DFT results

Q: What does DFT-PBEsol give for AlHO<sub>2</sub> [Cm, No. 8] (at the lattice parameters of HCrO<sub>2</sub>)?
A: The ⟨d<sub>NN</sub>⟩ is 1.373 Å and the mean distance between the aluminum site and the 6 closest atoms is 1.947 Å.

Task: estimate the DFT-PBE result for AlIn<sub>5</sub>P<sub>6</sub> [P3m1, No. 156].
Answer: formation energy from the elements -0.28 eV per atom

Task: estimate the HSEsol result for anatase (titanium(IV) oxide) (+2% [110] uniaxial strain).
Answer: calculated bandgap 3.46 eV
Experimentally, unstrained TiO2 (I41/amd) has a band gap of 3.4 eV.

Q: What does DFT-PBE give for CrDySb<sub>3</sub> [Pbcm, No. 57]?
A: The formation energy from the elements is -0.42 eV per atom.

Q: What does AM05 give for cubic monostrontium ruthenate [Pm-3m, No. 221]?
A: The V/N is 12.0 Å^3/atom.
In experiments on SrRuO3 (Pnma), the volume is 12.08 Å³/atom (diffraction).

Task: estimate the PBE+D3(BJ) result for ReSSe [R3m, No. 160].
Answer: formation energy from the elements -0.24 eV per atom

Q: What does DFT-PBE give for MoS<sub>3</sub>SeTi [P3m1, No. 156] (remark: doubtful: it includes the strain energy of another functional's geometry)?
A: The formation energy from the elements is -0.93 eV per atom.

Q: What does PET-MAD-S 1.6 (machine-learned potential) give for HfO<sub>8</sub>Ta<sub>2</sub>Zr [Pm, No. 6] (-1.5% [100] uniaxial strain)?
A: The V/N is 11.1 Å^3/atom.

Q: What does PBEsol+D3 give for ordered Mg<sub>0.5</sub>Zn<sub>0.5</sub>O [R-3m, No. 166] (-2% [0001] uniaxial strain)?
A: The V/N is 9.3 Å^3/atom.

Q: What does DFT-PBE give for ordered InSe<sub>0.5</sub>S<sub>0.5</sub> [Pmn2<sub>1</sub>, No. 31]?
A: The CBM effective mass is 0.35 mₑ.

Q: What does DFT (LDA) give for wurtzite lithium bromide [P6<sub>3</sub>mc, No. 186] (-4.5% [1-100] uniaxial strain)?
A: The orientationally averaged electronic relative permittivity ε<sub>r</sub>,∞ is 2.885 and the n<sub>avg</sub> (long-wavelength limit, mean over directions) is 1.698.
When unstrained LiBr (Fm-3m) is measured, the electronic permittivity is 3.22 (low temperature) and the refractive index is 1.784 (at 589 nm, 298 K).

Q: What does DFT (LDA) give for gamma-trigermanium tetranitride ((111) biaxial strain, ε<sub>∥</sub> = +2%, ε<sub>⊥</sub> = 0)?
A: The ⟨d<sub>NN</sub>⟩ is 1.940 Å, the minimum first-shell coordination distance d<sub>min</sub> of Ge is 1.899 Å and the longest Ge bond length in the first coordination shell is 2.008 Å.

Task: estimate the GFN1-xTB (tight binding) result for ordered W<sub>0.75</sub>Mo<sub>0.25</sub>Se<sub>2</sub> [Pmm2, No. 25] (under biaxial strain of -1.5% in the (010) plane) (remark: doubtful).
Answer: harmonic average of the effective mass of holes over crystal directions 0.920 mₑ

Q: What does PW91 give for Sc<sub>2</sub>V [P-6m2, No. 187]?
A: The net magnetization is 0.33 μB per atom.

Task: estimate the DFT-PBEsol result for CoMnP [Pnma] (remark: doubtful: differences from other cells or methods may come from unequal k-meshes, smearings or other settings).
Answer: spin polarisation of the electronic states near the Fermi level -15.30 %

Q: What does SevenNet-0 (machine-learned potential) give for a two-dimensional (2D) nanosheet of NbReS<sub>4</sub> (remark: without LO-TO splitting)?
A: The highest phonon wavenumber at q = 0 (without LO–TO splitting) is 385 cm⁻¹.

Q: What does DFT-PBEsol give for AsLi<sub>2</sub>NbO<sub>6</sub> [R3, No. 146] (-1.5% [0001] uniaxial strain)?
A: The a-axis lattice constant is 5.055 Å, the cell parameter along the c axis is 13.77 Å, the density is 4.542 g cm⁻³, the ⟨d<sub>NN</sub>⟩ is 1.902 Å, the minimum first-shell coordination distance d<sub>min</sub> of Nb is 1.914 Å and the longest Nb bond length in the first coordination shell is 2.084 Å.

Task: estimate the PET-OMAD-S (machine-learned potential) result for CsCl-type AlPd (+1.6% [110] uniaxial strain).
Answer: V/N 14.2 Å^3/atom

Task: estimate the SCAN result for WC-type niobium(III) nitride.
Answer: V/N 10.8 Å^3/atom
Experiment gives NbN (P-6m2) a volume of 10.44 Å³/atom (diffraction).

Q: What does DFT-PBEsol give for CuPt-ordered In<sub>0.5</sub>Ga<sub>0.5</sub>P [R3m, No. 160] (under biaxial strain of -0.75% in the (0001) plane)?
A: The calculated bandgap is 0.49 eV.
As measured, unstrained In0.5Ga0.5P (CuPt-ordered, R3m) has a band gap of 1.85 eV (298 K, ordered alloy, smallest gap observed).

Task: estimate the DFT-PBEsol result for RuPt2NiGe4 [Pm] (-1.5% uniaxial strain along [010]).
Answer: a-axis lattice constant 5.539 Å, b 3.523 Å, cell parameter along the c axis 6.191 Å, density 11.55 g cm⁻³, ⟨d<sub>NN</sub>⟩ 2.443 Å and minimum first-shell coordination distance d<sub>min</sub> of Ru 2.475 Å

Task: estimate the PET-OMat-S (machine-learned potential) result for AsGaN<sub>4</sub>Sr<sub>2</sub> [P4mm, No. 99].
Answer: V/N 14.6 Å^3/atom

Task: estimate the DFT (LDA) result for CdO<sub>2</sub>Sn [P4/nmm, No. 129].
Answer: harmonic average of the effective mass of holes over crystal directions 0.687 mₑ

Q: What does DFT-r2SCAN give for BIn<sub>2</sub>N<sub>4</sub>Sc [P3m1, No. 156]?
A: The CBM effective mass is 0.21 mₑ.

Task: estimate the MACE-MPA-0 (machine-learned potential) result for Ge<sub>2</sub>TaTi [Pmm2, No. 25] (under biaxial strain of +2% in the (100) plane).
Answer: strain-induced change in total energy 6.897 meV/atom and mean in-plane stress σ<sub>∥</sub> (positive = tensile) 3.560 GPa

Q: What does CHGNet 0.3.0 (machine-learned potential) give for CoSn [P6<sub>3</sub>/mmc, No. 194] (remark: without LO-TO splitting)?
A: The highest phonon wavenumber at q = 0 (without LO–TO splitting) is 154 cm⁻¹.

Task: estimate the DFT-PBE result for C<sub>3</sub>Hf<sub>2</sub>Zr [Cmcm, No. 63] (under biaxial strain of -2.4% in the (001) plane).
Answer: V/N 12.3 Å^3/atom

Task: estimate the MACE-MPA-0 (machine-learned potential) result for Ba2LaCu2TlO7 [Pmm2] (-0.5% uniaxial strain along [001]).
Answer: V/N 15.4 Å^3/atom

Q: What does DFT-r2SCAN give for Pb<sub>2</sub>Se<sub>5</sub>Sn<sub>8</sub>Te<sub>5</sub> [Cm, No. 8] ((001) biaxial strain, ε<sub>∥</sub> = -2.4%, ε<sub>⊥</sub> = 0)?
A: The ⟨d<sub>NN</sub>⟩ is 2.933 Å, the minimum first-shell coordination distance d<sub>min</sub> of Se is 2.811 Å and the longest Se bond length in the first coordination shell is 3.346 Å.

Task: estimate the revTPSS result for CdZn3SSe3 [R3m] (+2% uniaxial strain along [1-100], other dimensions held).
Answer: harmonic average of the effective mass of holes over crystal directions 0.283 mₑ

Task: estimate the PBE0 result for Cs2PtBr6 [Fm-3m, No. 225] (keeping the Cs2PtCl6 lattice).
Answer: calculated E<sub>g</sub>^dir 2.821 eV
In the lab, unstrained Cs2PtBr6 (Fm-3m) shows an optical gap of 1.88 eV (powder).

Q: What does DFT-HSE06 give for a two-dimensional (2D) nanosheet of SSeW?
A: The calculated E<sub>g</sub>^dir is 2.372 eV.